DFT results

DFT-LDA run on ordered PbS0.5Se0.5 (space group P-1), P-1-ordered finished: V/N = 26 Å³/atom
PET-OMAD-S (machine-learned potential) run on In (space group P6/mmm) finished: V/N = 26 Å³/atom; vs expt.: In (I4/mmm): volume 26.14 Å³/atom (diffraction)
GGA-PBEsol run on Al1 K1 Te2 (space group I4/mcm), (001) plane strained biaxially by -2% finished: V/N = 30 Å³/atom
GGA-PBEsol run on Ag2 Cu1 Sn1 (space group Pmn21), (001) plane strained biaxially by -1% finished: V/N = 17 Å³/atom
rev-vdW-DF2 run on FeB2N3 (space group R32), -2.4% biaxial strain in the (0001) plane finished: V/N = 9 Å³/atom
GGA-PBE run on HgZnTe2 (space group P-4m2) finished: V/N = 33 Å³/atom
rev-vdW-DF2 run on Cd1 O2 Sn1 (space group P4mm) finished: V/N = 17 Å³/atom
PBE+U run on Ba1 Dy1 Fe2 O5 (space group Pmma) finished: V/N = 13 Å³/atom; vs expt.: volume 12.99 Å³/atom (diffraction)
EAM (force field) run on hexagonal Mg2Ni (space group P6222), (10-10) plane strained biaxially by -1.2% finished: V/N = 19 Å³/atom; vs expt.: unstrained Mg2Ni (P6222): volume 17.17 Å³/atom (diffraction)
GFN1-xTB (tight binding) run on LiPt7 (space group Fm-3m) finished: V/N = 16 Å³/atom; vs expt.: volume 14.41 Å³/atom (diffraction)
TPSS run on ordered Cd0.5Hg0.5Te (space group P3m1), (0001) plane strained biaxially by +1% finished: V/N = 37 Å³/atom
r²SCAN run on Ga2 N1 Ni2 (space group P4/mmm) finished: V/N = 12 Å³/atom
GGA-PBE run on Co2 Ni1 Si6 (space group Cmmm) finished: V/N = 13 Å³/atom
MACE-MPA-0 (machine-learned potential) run on Li2Ag3 (space group I4/mmm), +1.6% biaxial strain in the (001) plane finished: V/N = 17 Å³/atom
GGA-PBEsol run on O3 Pb2 (space group P21/c) finished: V/N = 15 Å³/atom; vs expt.: volume 15.28 Å³/atom (diffraction)
rev-vdW-DF2 run on WSnTe4 (space group P3m1), at 3 GPa finished: V/N = 26 Å³/atom